Crystal  Space group  System  Functional  Remark  Result  measured
CdZnSeTe  Pmm2  -  rev-vdW-DF2  -  mean atomic volume 29.4 A^3/atom  -
trigonal Pd3CoSe2Te2  #156  -  AM05  -  mean atomic volume 18.4 A^3/atom  -
Bi2SeTe2  -  free-standing 2D crystal, double layer, interlayer rotation 180°, Te–Te eclipsed across the interface  PET-OMAD-S+D3(BJ) (machine-learned potential)  -  bilayer binding energy 0.381 J m⁻²  -
cubic Mo  #229  -  PBEsol  -  mean atomic volume 15.3 A^3/atom  volume = 15.57 Å³/atom (diffraction)
ScGe2SbS5  -  free-standing 2D crystal, double layer, interlayer rotation 180°, S over a subsurface S site  r2SCAN+SOC  doubtful  vacuum work function 6.52 eV  -
LiCdB2  P-6m2  3 + 3 superlattice  PET-OMat-S (machine-learned potential)  -  mean atomic volume 12.7 A^3/atom  -
orthorhombic Sc2AlN3  #71  -  PET-MAD-S 1.6+D3(BJ) (machine-learned potential)  -  mean atomic volume 10.2 A^3/atom  -
cubic BaCl2  #225  -  LDA  doubtful: it includes the strain energy of another functional's geometry  heat of formation -2.77 eV per atom  BaCl2 (Pnma): formation enthalpy = -2.959 eV/atom (298.15 K)
FeI2  -  sheet, two layers, parallel, I over Fe  PBE  -  D(E) averaged from about 0.2 eV below to about 0.2 eV above EF 1.321 states/eV per atom; spin polarization near the Fermi level -99.99 %; maximum site-projected spin moment 3.286 μ_B  -
MoS2  -  sheet, two layers, turned 180°, S over a hollow  HSE03  -  CBM depth below vacuum 4.06 eV  -
zinc-blende AlP  F-43m  -  LDA  -  mean atomic volume 20.2 A^3/atom  -
Na6ZnAlSn  Cm  1 + 1 superlattice  PBE  -  mean atomic volume 28.6 A^3/atom  -
cubic PtNiSi  #216  -  PBEsol  -  density ρ 11.30 g/cc; nearest-neighbor distance averaged over all atoms 2.378 angstrom; unit-cell parameter a 5.492 angstrom; avg. distance from Ni to its 4 NNs 2.378 angstrom  -
Li2BrCl  R-3m  1 + 1 superlattice  WC  -  mean atomic volume 18.1 A^3/atom  -
PbI2  -  sheet, two layers, parallel, I over Pb  HSEsol  -  calculated bandgap energy 3.11 eV  -
TaNb5C6  P-62m  -  r²SCAN  -  D(E) averaged from about 0.4 eV below to about 0.4 eV above EF 0.414 states/eV per atom  -
tetragonal HfBiZn  #123  (1+1) SL  PBEsol  -  mean atomic volume 22.0 A^3/atom  -
rhombohedral KTlTeCl6  #166  (2+2) SL  LDA  -  mean atomic volume 25.6 A^3/atom  -
cubic ZrPtGe  #216  -  PBEsol  -  heat of formation -1.03 eV per atom  -
CrSe2  -  free-standing 2D crystal  r2SCAN+rVV10  -  heat of formation -0.55 eV per atom  -
cubic AlSbO3  #221  -  mBJ  -  mh* (harmonic average over directions) 0.378 m0  -
monoclinic Hf2Zr2CN3  #12  (2+2) SL  PBEsol  -  mean atomic volume 11.8 A^3/atom  -
monoclinic HfSnCl8  #3  (1+1) SL  r2SCAN+D3(BJ)  -  avg. distance from Sn to its 6 NNs 2.475 angstrom; avg. distance from Hf to its 6 NNs 2.471 angstrom  -
tetragonal ordered Mg2Si0.5Ge0.5  #123  (1+1) SL  PET-MAD-S 1.6 (machine-learned potential)  -  mean atomic volume 21.3 A^3/atom  -
MnNF  Cmmm  -  PBEsol  -  density ρ 4.736 g/cc; nearest-neighbor distance averaged over all atoms 1.903 angstrom; unit-cell parameter a 6.107 angstrom; b lattice parameter 6.989 angstrom; lattice constant c 2.889 angstrom; avg. distance from Mn to its 6 NNs 1.961 angstrom  -
Nb2MoWS2Se6  Pmm2  1 + 1 superlattice  PBE  doubtful: it includes the strain energy of another functional's geometry  heat of formation -0.79 eV per atom  -
monoclinic Mg2CdZnS4  #12  -  r²SCAN  -  avg. distance from S to its 6 NNs 2.620 angstrom  -
rhombohedral Sn2ZrRuO6  #160  -  PBE  doubtful  spin polarization near the Fermi level -67.34 %  -
trigonal FeCo2Ni  #156  -  SevenNet-0 (machine-learned potential)  -  single-crystal elastic constant C44 75.03 GPa; Hill-averaged Poisson ratio 0.304; longitudinal sound velocity vl (polycrystalline) 5.692 km/s; speed of sound (shear waves, polycrystal) 3.020 km/s; Debye temperature from elastic wave velocities 461.1 K  -
orthorhombic MgCdZn2S3Te  #25  (2+2) SL  PBE  -  mean atomic volume 24.6 A^3/atom  -
NbS2  -  sheet  PBE+D3(BJ)  -  heat of formation -1.06 eV per atom  -
CdF2  -  free-standing 2D crystal  HSE06  -  CBM depth below vacuum 4.48 eV  -